First-principles data

CsAu in Pm-3m (at 4 GPa) was studied in DFT-PBEsol, where its electron effective mass m* equals 0.16 m0. Within DFT-PBEsol, cubic NaBa<sub>2</sub>O<sub>6</sub>Br in Fm-3m, #225 (remark: doubtful) is found to have a harmonic average of the effective mass of holes over crystal directions of 1.805 m0. orthorhombic chlorine in Cmce, #64 (pressurized to 1.5 GPa) was studied in HSE06+D3, where its computed E<sub>g</sub> (direct) equals 4.290 eV. Within r2SCAN+rVV10, orthorhombic Hf<sub>6</sub>Co<sub>4</sub>Cu<sub>5</sub>Au in Amm2, #38 (uniaxially strained by -1.6% along [001]) is found to have an atomic volume of 15 Å³ per atom. tetragonal FeGeOS in P4/nmm, #129 was studied in DFT (LDA), where its mean density of states in a window of roughly ±0.2 eV centred on E<sub>F</sub> equals 0.688 states/eV per atom, its spin polarization near the Fermi level equals -46.82 % and its max. atomic spin moment m<sub>s</sub> equals 3.033 Bohr magnetons. tetragonal Ru<sub>8</sub>Ga in I4/mmm, #139 was studied in PET-OMat-S (machine-learned potential), where its min. optical phonon freq. at Γ (imag. as negative) equals 122.5 cm^-1. ScTiFe2C in P4/mmm (on the lattice of ScMnFe2C) was studied in DFT-HSE06, where its mean density of states in a window of roughly ±0.2 eV centred on E<sub>F</sub> equals 0.385 states/eV per atom, its spin polarization near the Fermi level equals -7.82 % and its max. atomic spin moment m<sub>s</sub> equals 2.625 Bohr magnetons. Within MS0, orthorhombic NaAgIn<sub>2</sub>Se<sub>4</sub> in Ama2, #40 (remark: doubtful: it includes the strain energy of another functional's geometry) is found to have an energy relative to the ordered I-4 structure of 67.55 meV per atom. Within PBEsol+SOC, orthorhombic FeNi<sub>7</sub>B<sub>4</sub> in Cmm2, #35 is found to have a mean density of states in a window of roughly ±0.4 eV centred on E<sub>F</sub> of 0.707 states/eV per atom, a max. atomic spin moment m<sub>s</sub> of 1.646 Bohr magnetons and a maximum magnitude of the site-projected orbital moment of 0.023 Bohr magnetons. tetragonal yttrium oxytelluride in I4/mmm, #139 (+2% biaxial strain in (110), no Poisson relaxation) was studied in vdW-DF-cx, where its harmonic average of the effective mass of holes over crystal directions equals 0.429 m0, its strain energy per atom equals 8.539 meV per atom and its average in-plane stress (tensile positive) equals 3.714 GPa. tetragonal BaSbTe<sub>2</sub>F in P4/mmm, #123 was studied in DFT-HSE06, where its mean density of states in a window of roughly ±0.2 eV centred on E<sub>F</sub> equals 0.045 states/eV per atom. monoclinic ordered TlBr<sub>0.8</sub>I<sub>0.2</sub> in C2/m, #12 was studied in GW (G0W0 from PBEsol), where its computed band gap E<sub>g</sub> equals 3.0 eV. Within mBEEF, monoclinic ordered KAlSe<sub>1.5</sub>S<sub>0.5</sub> in Pm, #6 (lattice fixed to that of Rb<sub>2</sub>Al<sub>2</sub>Se<sub>3</sub>S) is found to have a computed band gap E<sub>g</sub> of 3.4 eV. Within DFT-PBEsol, rhombohedral Ru<sub>3</sub>NiCo<sub>3</sub> in R3m, #160 is found to have a total magnetic moment per atom of 0.5 Bohr magnetons per atom. cubic TiCoPtAl in F-43m, #216 was studied in vdW-DF-cx, where its mean density of states in a window of roughly ±0.2 eV centred on E<sub>F</sub> equals 0.884 states/eV per atom, its average v<sub>F</sub> equals 2.261 10⁵ m/s, its spin polarization near the Fermi level equals -14.52 % and its max. atomic spin moment m<sub>s</sub> equals 1.128 Bohr magnetons. monoclinic BaSrZr<sub>3</sub>O<sub>8</sub> in Cm, #8 was studied in DFT-PBEsol, where its polycrystalline shear modulus in the Voigt-Reuss-Hill approximation equals 44.01 GPa, its polycrystalline Young's modulus (Hill) equals 116.5 GPa, its ν<sub>H</sub> equals 0.324, its longitudinal wave velocity of the polycrystalline aggregate equals 5.754 km/s and its polycrystalline transverse sound velocity equals 2.938 km/s. Y4SnTe4 in C2/m (+1.5% biaxial strain in the (100) plane, other dimensions held) was studied in DFT-r2SCAN, where its mean density of states in a window of roughly ±0.2 eV centred on E<sub>F</sub> equals 0.046 states/eV per atom, its strain energy per atom equals 3.931 meV per atom and its average in-plane stress (tensile positive) equals 1.285 GPa. Within GW (G0W0 from HSE06), Ga2Al4As3Sb3 in P3m1 is found to have a computed E<sub>g</sub> (direct) of 0.959 eV. rhombohedral Ag<sub>2</sub>Zn<sub>3</sub>Al<sub>3</sub> in R32, #155 was studied in OFR2, where its ΔE<sub>f</sub> equals 0.0 eV/atom. Ge7C in P-43m (+1.6% biaxial strain in the (111) plane) was studied in CHGNet 0.3.0 (machine-learned potential), where its atomic volume equals 20 Å³ per atom. monoclinic Ca<sub>2</sub>GeTe<sub>4</sub> in P2<sub>1</sub>/m, #11 was studied in DFT-r2SCAN, where its average of the 6 shortest interatomic distances from the Ca site equals 3.265 Å. Within DFT-PBEsol, kesterite copper zinc silicon sulfide is found to have an atomic volume of 18 Å³ per atom. Experimentally, Cu2ZnSiS4 (Pmn21) has a volume of 18.26 Å³/atom (296 K, diffraction). tetragonal ZrCuSiP in P4/nmm, #129 was studied in RPA@r2SCAN, where its ΔE<sub>f</sub> equals -0.8 eV/atom. monoclinic ZrSn<sub>2</sub>S<sub>4</sub>Se<sub>2</sub> in Cm, #8 (under uniaxial strain of +2.4% in the [010] direction, other dimensions fixed) was studied in TASK, where its electron effective mass m* equals 0.81 m0.